{"formula": "In6AlAs7", "sg": "P1", "case": "neutral As vacancy (site 5 of 7), 28-atom cell, from the pure elements", "xc": "DFT-r2SCAN", "defect formation energy [eV]": 2.80}
{"formula": "(110)-oriented CsCl-type cobalt aluminide surface", "case": "4.0 Å film", "expt.": "bulk CoAl (Pm-3m): band gap = 0 eV (metallic, no gap)", "xc": "DFT-PBE", "calculated band gap [eV]": 0.00}
{"formula": "(0001)-oriented intermetallic Mn3Sn surface", "sg": "P63/mmc, No. 194", "case": "4.2 Å film", "xc": "DFT-PBEsol", "surface energy [J/m²]": 1.80}
{"formula": "AlBAs2", "sg": "I212121, No. 24", "xc": "HSE06@PBE", "calculated widest gap near the Fermi level [eV]": 1.500, "calculated gap between filled and empty levels [eV]": 1.500}
{"formula": "indium monosulfide", "sg": "P63/mmc, No. 194", "case": "sheet, 3 layers", "xc": "PBEsol+D3(BJ)", "ionization potential [eV]": 6.00}
{"formula": "tetragonal SrTiO3", "sg": "I4/mcm", "expt.": "SrTiO3 (perovskite, Pm-3m): formation enthalpy = -397 kcal/mol (298 K)", "xc": "DFT (LDA)", "remark": "doubtful: it includes the strain energy of another functional's geometry", "energy of formation [eV per atom]": -3.57}
{"formula": "hafnium titanium nitride HfTiN2", "sg": "P4/mmm, No. 123", "xc": "PET-OMAD-S (machine-learned potential)", "volume [Å³ per atom]": 10.4}
{"formula": "CoNiBr4", "sg": "C2/m", "xc": "DFT (LDA)", "volume [Å³ per atom]": 21.2}
{"formula": "BiSbSe3", "sg": "R3m, No. 160", "case": "sheet, 1 layer", "xc": "HSE06+D3(BJ)", "calculated smallest direct gap [eV]": 1.473}
{"formula": "(001)-oriented ruthenium disulfide surface", "sg": "Pnnm, No. 58", "case": "3.6 Å film", "xc": "DFT-r2SCAN", "surface energy [J/m²]": 1.08}
{"formula": "(111)-oriented gold surface", "sg": "Fm-3m, No. 225", "case": "11.8 Å film", "xc": "DFT-PBE", "density of states within about 0.2 eV of the Fermi level [states/eV per atom]": 0.304}
{"formula": "SnGeH", "case": "sheet", "xc": "DFT-PBE", "remark": "doubtful", "work function [eV]": 4.33}
{"formula": "Sn2SSe3", "sg": "Pm, No. 6", "case": "sheet, 1 layer", "xc": "rev-vdW-DF2", "hole mass (harmonic mean over directions) [m_e]": 0.404}
{"formula": "NbWTe4", "sg": "P-6m2", "case": "neutral W vacancy, 24-atom cell, from the pure elements", "xc": "PET-OMAD-S (machine-learned potential)", "remark": "doubtful: it includes the strain energy of another functional's geometry", "defect formation energy [eV]": 2.22}
{"formula": "ZrWS3Se", "case": "sheet", "xc": "DFT-r2SCAN", "remark": "doubtful", "work function [eV]": 5.94}
{"formula": "potassium rubidium tin oxide KRbSn2O3", "sg": "R-3m, No. 166", "xc": "DFT-r2SCAN", "elastic constant C33 [GPa]": 42.97, "elastic constant C44 [GPa]": 17.16, "highest zone-centre vibration of the computed cell [cm⁻¹]": 714.1, "Poisson's ratio (Hill average)": 0.181, "longitudinal speed of sound in a polycrystal [km/s]": 3.775, "transverse speed of sound in a polycrystal [km/s]": 2.356}
{"formula": "lead cadmium telluride Pb3CdTe4", "sg": "R-3m, No. 166", "case": "Sb atom occupying a Cd lattice site, 1 in 4", "xc": "PET-OMat-S (machine-learned potential)", "substitution energy [eV]": 0.49}
{"formula": "In3As2Sb", "sg": "P3m1, No. 156", "case": "neutral Sb vacancy, 24-atom cell", "xc": "DFT-HSE06", "remark": "doubtful: the moment doesn't fit the electron count, so bands are partly filled on this k-mesh", "net spin moment of the cell [μB]": 0.523, "largest spin moment on one atom [μB]": 0.054}
{"formula": "Cs2NO8I", "sg": "I-4m2", "xc": "DFT-PBE", "volume [Å³ per atom]": 22.1}
{"formula": "rammelsbergite (NiAs2)", "sg": "Pnnm", "expt.": "a = 4.758, b = 5.795, c = 3.545 Å (diffraction, on the paper's own axes), density = 7.1 g/cm³ (rammelsbergite)", "xc": "DFT-r2SCAN", "lattice constant a [Å]": 4.749, "lattice constant b [Å]": 5.770, "lattice constant c [Å]": 3.557, "density [g/cm³]": 7.106, "mean distance to the nearest neighbour [Å]": 2.347, "shortest distance between two atoms [Å]": 2.347}
{"formula": "(010)-oriented silver selenide surface", "sg": "Cmcm, No. 63", "case": "3.9 Å film", "expt.": "bulk Ag2Se (orthorhombic, P212121): band gap = 0.15 eV", "xc": "DFT-PBE", "calculated smallest direct gap [eV]": 2.111}
{"formula": "boron phosphide", "sg": "P63/mmc, No. 194", "case": "sheet, 2 layers", "expt.": "BP (F-43m): smallest direct gap = 4.25 eV (film, photo- and electroreflectance)", "xc": "r2SCAN+rVV10", "calculated smallest direct gap [eV]": 0.634}
{"formula": "2H-WTe2", "sg": "P63/mmc", "case": "sheet, 3 layers", "xc": "rev-vdW-DF2", "mean distance to the nearest neighbour [Å]": 2.733, "height between the outermost atoms [Å]": 17.85, "mean spacing of the layers [Å]": 7.108}
{"formula": "titanium molybdenum silicide TiMoSi2", "sg": "Pmn21, No. 31", "case": "Zr atom occupying a Ti lattice site, 25% Zr", "xc": "DFT (LDA)", "density of states within about 0.4 eV of the Fermi level [states/eV per atom]": 0.573}
{"formula": "W2Se3S", "sg": "Cm, No. 8", "case": "sheet, 1 layer", "xc": "DFT (LDA)", "remark": "doubtful", "electron affinity [eV]": 3.68}
{"formula": "Zn3Si2GeN6", "sg": "P31m", "case": "Al substituting for Si, 1 in 6", "xc": "PET-OMat-S (machine-learned potential)", "substitution energy [eV]": -0.47}
{"formula": "niobium iron cobalt silicide NbFeCoSi", "sg": "F-43m, No. 216", "case": "(110)-oriented surface, 4.1 Å film", "xc": "DFT-PBEsol", "mean distance to the nearest neighbour [Å]": 2.359, "distance between the film's outermost nuclei [Å]": 2.218, "shortest distance between two atoms [Å]": 2.310}
{"formula": "(0001)-oriented phenacite-type germanium nitride surface", "case": "7.7 Å film", "xc": "DFT-PBEsol", "electron affinity [eV]": 5.14}
{"formula": "BiSbSeTe2", "case": "I substituting for Te (site 2 of 4) in a sheet, 1 in 8", "xc": "DFT-PBE", "substitution energy [eV]": 0.19}
{"formula": "(0001)-oriented corundum-type indium(III) oxide surface", "sg": "R-3c, No. 167", "case": "4.9 Å film", "expt.": "In2O3 (Ia-3): ionisation energy = 8.15 eV", "xc": "rev-vdW-DF2", "ionization potential [eV]": 5.87}
{"formula": "Hf2S3Se", "sg": "P3m1, No. 156", "case": "neutral native S interstitial, 24-atom cell, from the pure elements", "xc": "PBE+D3(BJ)", "defect formation energy [eV]": 1.22}
{"formula": "titanium molybdenum carbide TiMoC", "sg": "P3m1, No. 156", "case": "(11-20)-oriented surface, 7.5 Å film", "xc": "DFT-PBE", "mean distance to the nearest neighbour [Å]": 2.057, "distance between the film's outermost nuclei [Å]": 5.985, "shortest distance between two atoms [Å]": 1.991}